First-principles data

| Formula | Symmetry | System | Method | Remark | Result | experimental value |
|---|---|---|---|---|---|---|
| IrSi2 | Fm-3m, cubic | - | GGA-PBEsol | - | volume 15 Å³ per atom | - |
| ordered Ge0.25Si0.75O2 | Cmmm, orthorhombic | Sb dopant on a Si site (Sb_Si) (site 2 of 2), substituted fraction x = 1/6 | RPBE | - | theoretical widest gap near the Fermi level 1.922 eV; theoretical gap between filled and empty levels 0.000 eV | - |
| β-Si3N4 | P63/m | C substituting for N (site 1 of 2), 1 in 24 | GGA-PBE | doubtful: it includes the strain energy of another functional's geometry | substitution energy 3.6 eV | - |
| HfZr5Au2Ag | Fmm2, orthorhombic | - | DFT-LDA | doubtful: it includes the strain energy of another functional's geometry | formation energy -0.3 eV per atom | - |
| ZrMoS4 | Cm, monoclinic | - | PBE+D3(BJ) | - | volume 19 Å³ per atom | - |
| 2H-SnS2 | - | two-dimensional (2D) nanosheet, 1L | PBE+D3(BJ) | - | mean distance to the nearest neighbour 2.584 Å; height between the outermost atoms 2.965 Å; lattice constant a 3.667 Å | - |
| PdNiGeSi (0 1 0) surface | P2_1/m, monoclinic | 6.9 Å thick film | r²SCAN+rVV10 | - | density of states within about 0.2 eV of the Fermi level 0.437 states/eV per atom | - |
| IrCo2NiSi4 | Pm, monoclinic | - | GGA-PBEsol | - | lattice constant a 5.289 Å; lattice constant b 3.106 Å; lattice constant c 5.924 Å | - |
| ordered Ba0.75Sr0.25 (1 1 0) surface | Fm-3m, cubic | 13.7 Å thick film | PBE+D3(BJ) | doubtful: it includes the strain energy of another functional's geometry | surface energy 0.4 J/m² | - |
| In3GaN4 | P-43m | Pb substituting for In, 1 in 12 | AM05 | doubtful: it includes the strain energy of another functional's geometry | substitution energy 1.8 eV | - |
| MnNiF4 | Cmmm, orthorhombic | neutral F interstitial (F_i), 24 atoms per supercell | WC | - | net spin moment of the cell 11 μB; largest spin moment on one atom 4.513 μB | - |
| GeSb2STe3 | R3m, rhombohedral | two-dimensional (2D) nanosheet, 1L | rev-vdW-DF2 | - | mean distance to the nearest neighbour 2.911 Å; height between the outermost atoms 10.69 Å; lattice constant a 4.151 Å | - |
| PdPb2 | I4/mcm, tetragonal | - | r²SCAN | - | density of states within about 0.4 eV of the Fermi level 0.470 states/eV per atom | - |
| MoWN2 | P-6m2 | (11-20) surface, 5.7 Å film | r²SCAN | - | theoretical band gap 0.0 eV | - |
| GeSi2 | I-4m2, tetragonal | neutral Si monovacancy (V_Si) (next to 4 Ge), 30-atom simulation cell, Si-rich chemical potentials | GGA-PBEsol | - | formation energy 2.8 eV | - |
| MgCdZn2O4 | Pm | - | GGA-PBE | - | theoretical widest gap near the Fermi level 0.765 eV; theoretical gap between filled and empty levels 0.765 eV | - |
| Ti8N5 | P-4m2, tetragonal | F dopant on a N site (F_N) (site 2 of 4), substituted fraction x = 1/10 | r²SCAN | - | density of states within about 0.4 eV of the Fermi level 0.595 states/eV per atom | - |
| MgZnO2 | R3m | (11-20) surface, 8.1 Å film | GGA-PBEsol | - | ionization potential 5.5 eV | - |
| HfWO4 (1 0 0) surface | Pmn2_1, orthorhombic | 9.1 Å thick film | r²SCAN | - | ionization potential 2.8 eV | - |
| FeC2N2Te2 | C2/m, monoclinic | two-dimensional (2D) nanosheet, layer count 2 | HSE | doubtful | theoretical smallest direct gap 2.835 eV | - |
| ordered GaSe0.5S0.5 (1 0 0) surface | Pmn2_1, orthorhombic | 9.3 Å thick film | DFT-LDA | - | electron affinity 4.3 eV | - |
| α-Sn | Fd-3m | neutral Sn vacancy, 32-atom cell, from the pure elements | GFN1-xTB (tight binding) | - | formation energy 1.4 eV | Sn (I41/amd): vacancy formation energy 0.51 eV (single-vacancy assignment uncertain) |
| MoSeTe | Cm, monoclinic | two-dimensional (2D) nanosheet, 1L | PBE+D3(BJ) | - | mean distance to the nearest neighbour 2.589 Å; height between the outermost atoms 3.769 Å; lattice constant a 3.383 Å; lattice constant b 5.839 Å | - |
| Ga2AlP2Sb | P3m1 | (11-20) surface, 8.0 Å film | GGA-PBEsol | - | surface energy 0.6 J/m² | - |
| KHgAs (11-20) surface | P6_3/mmc, hexagonal | 6.8 Å thick film | r²SCAN | - | theoretical smallest direct gap 0.449 eV | bulk KHgAs (P63/mmc): band gap 0.14 eV (single crystal, thermal activation fit of resistivity) |
| Fe2MoNi2 | C2/m, monoclinic | - | GGA-PBE | - | formation energy 0.1 eV per atom | - |
| ordered In0.5Al0.5Sb | I-42d, tetragonal | - | PBE+D3(BJ) | - | formation energy -0.1 eV per atom | - |
| CoAuC2Se2 (0 1 0) surface | Pc, monoclinic | 16.9 Å thick film | GGA-PBE | - | mean distance to the nearest neighbour 1.965 Å; distance between the film's outermost nuclei 15.58 Å; shortest distance between two atoms 1.850 Å | - |
| RuVO4 | Cmmm, orthorhombic | - | DFT-LDA | - | density of states within about 0.2 eV of the Fermi level 0.571 states/eV per atom | - |
| MoSeS | C2/m, monoclinic | two-dimensional (2D) nanosheet, 1L | r²SCAN+D3(BJ) | - | mean distance to the nearest neighbour 2.441 Å; height between the outermost atoms 3.420 Å; lattice constant a 3.236 Å; lattice constant b 5.595 Å | - |
| hcp Hf (10-10) surface | - | 16.4 Å thick film | GGA-PBEsol | - | surface energy 2.0 J/m² | - |
| SnPbSTe | R3m | (11-20) surface, 8.8 Å film | GGA-PBE | - | electron affinity 3.6 eV | - |